DFT results

[HSE06] Ba2 O6 Se1 Sr1 in Fm-3m: calculated band gap = 4.57 eV
[r2SCAN] intermetallic Ba5GaAl5 in P-6m2: calculated band gap = 0.00 eV
[HSE06] zinc manganese telluride (ZnMnTe2) in P-4m2: calculated band gap = 2.60 eV [experimental value: ZnMnTe2 (alloy, F-43m): optical gap 2.0 eV (UV-vis-NIR absorption edge)]
[HSE06] ordered Sr0.5Ca0.5As in P-62m: calculated band gap = 0.67 eV
[r2SCAN] strontium magnesium copper antimonide (Sr2MgCu3Sb4) in P-4m2: calculated band gap = 0.00 eV
[HSE06] hexagonal K2SiF6 in P6_3mc: calculated band gap = 9.97 eV [experimental value: K2SiF6 (Fm-3m): optical gap 9.6 eV (powder, 7.3 K, exciton peak in synchrotron VUV luminescence excitation spectrum)]
[HSE06] magnesium cobalt manganese oxide (MgCoMn3O8) in C2/m: calculated band gap = 2.58 eV
[HSE06] C9H5Cl2NO in P2/c: calculated band gap = 3.04 eV
[r²SCAN+rVV10] lead magnesium chloride (PbMg2Cl6) in P-31m: calculated band gap = 4.69 eV
[HSE06] F2 Hg1 I1 Rb1 in P2_1/m: calculated band gap = 3.34 eV
[HSE06] potassium mercury fluoride (KHg3F7) in C2/m: calculated band gap = 2.94 eV
[r2SCAN] intermetallic Y3CoAl in C2/m: calculated band gap = 0.00 eV
[r2SCAN] scandium cobalt boride (ScCoB4) in Pbam: calculated band gap = 0.00 eV
[r²SCAN+rVV10] F1 I3 Pd1 Rb2 in Amm2: calculated band gap = 0.82 eV
[r2SCAN] Ag1 Ga2 Ir2 Mn1 Ti2 in P-4m2: calculated band gap = 0.00 eV
[HSE06] intermetallic NiPd3 in I4/mmm: calculated band gap = 0.00 eV